| Formula | Space group | System | Theory | Remark | Result | lab value |
|---|---|---|---|---|---|---|
| HfSi3C4 | P-4m2, No. 115 | using the TiSi3C4 cell parameters | GGA-PBEsol | without LO-TO splitting | ω_max(Γ) 892 cm-1 | - |
| Sr2BeSb2 | Cmc21 | - | GGA-PBEsol | - | bulk elastic modulus 35 GPa | - |
| TiMnRhSi | F-43m, No. 216 | - | HSE06 hybrid DFT | - | second-order elastic constant C44 149.3 GPa; ν (Hill average) 0.242; v_L (polycrystal) 7.552 km s⁻¹; polycrystalline transverse sound velocity 4.404 km s⁻¹; Debye characteristic temperature from elastic data 627.3 K | - |
| Ba2YAgO4 | P4/mmm, No. 123 | - | HSE06 hybrid DFT | - | crystal density 5.528 g/cm3; average distance from each atom to its closest neighbor 2.275 Å; a 4.325 Å; lattice constant c 8.597 Å; mean distance d_avg of the 6 nearest atoms from the Y site 2.206 Å | - |
| MgAl2S4 (magnesium thioaluminate) | P-42m, No. 111 | - | HSE06+BSE | - | binding energy of the lowest Q = 0 exciton 0.380 eV; refractive index at 589 nm including excitonic effects 2.238 | - |
| ordered BeSe0.4Te0.6 | I-4m2, No. 119 | - | r2SCAN meta-GGA | - | conduction-band effective mass 0.41 m0 | - |
| PbO2 (lead dioxide) | C2/m, No. 12 | uniaxial strain ∥ [010]: +3% | PET-OMat-S (machine-learned potential) | - | atomic volume 15.7 Å^3/atom | unstrained PbO2 (P42/mnm): volume 13.88 Å³/atom (diffraction) |
| ScIr2Al3 | P6/mmm | on the lattice of YIr2Al3 | HSE06 hybrid DFT | - | calculated bandgap 0.00 eV | - |